{"formula": "marcasite FeS2", "sg": "Pnnm", "case": "(001) biaxial strain, ε = +1%", "xc": "PET-MAD-S 1.6 (machine-learned potential)", "volume [Å³/atom]": 13.7, "measured": "unstrained FeS2 (Pnnm): volume = 13.61 Å³/atom (diffraction)"}
{"formula": "Ge2SnTe3", "sg": "P-3m1", "case": "(0001) biaxial strain, ε = -2%", "xc": "PET-OMat-S (machine-learned potential)", "volume [Å³/atom]": 28.3}
{"formula": "HfZrO4", "sg": "Pmmn", "xc": "MACE-MPA-0+D3(BJ) (machine-learned potential)", "volume [Å³/atom]": 11.3}
{"formula": "MoTa6", "sg": "C2/m", "case": "+3% uniaxial strain parallel to [010]", "xc": "DFT-r2SCAN", "volume [Å³/atom]": 17.8}
{"formula": "CaGeLi2O4", "sg": "I-42m", "case": "(001) biaxial strain, ε = -1.5%", "xc": "PW91", "volume [Å³/atom]": 11.2, "measured": "unstrained CaGeLi2O4 (I-42m): volume = 10.89 Å³/atom (diffraction)"}
{"formula": "La5O9Y", "sg": "Cm", "xc": "DFT-PBEsol", "volume [Å³/atom]": 15.5}
{"formula": "rutile NbO2", "xc": "DFT-PBEsol", "volume [Å³/atom]": 11.9, "measured": "NbO2 (I41/a): volume = 11.72 Å³/atom (diffraction)"}
{"formula": "TaZn2", "sg": "Fd-3m", "case": "+1% uniaxial strain parallel to [111]", "xc": "r2SCAN+SOC", "volume [Å³/atom]": 14.6}
{"formula": "CrF6Nb", "sg": "I4/mmm", "xc": "DFT-PBE", "volume [Å³/atom]": 17.7, "measured": "volume = 16.22 Å³/atom (293 K, diffraction)"}
{"formula": "ordered Sc0.8Al0.2N", "sg": "R-3m", "xc": "MACE-MPA-0+D3(BJ) (machine-learned potential)", "volume [Å³/atom]": 10.6}
{"formula": "Cu2Li", "sg": "P-3m1", "xc": "DFT-PBE", "volume [Å³/atom]": 12.6}
{"formula": "KScSn2O6", "sg": "Amm2", "xc": "DFT-PBEsol", "volume [Å³/atom]": 13.3}
{"formula": "CuSe4Zr2", "sg": "Fd-3m", "xc": "GFN1-xTB (tight binding)", "volume [Å³/atom]": 23.3}
{"formula": "GeSb2SeTe3", "sg": "Imm2", "xc": "DFT-PBEsol", "volume [Å³/atom]": 29.8}
{"formula": "HfZrTi2O8", "sg": "Pmm2", "case": "at 7.5 GPa", "xc": "MACE-MPA-0+D3(BJ) (machine-learned potential)", "volume [Å³/atom]": 10.1}
{"formula": "AgLaZn", "sg": "P-6m2", "case": "+1% uniaxial strain parallel to [11-20]", "xc": "DFT-PBE", "volume [Å³/atom]": 24.0}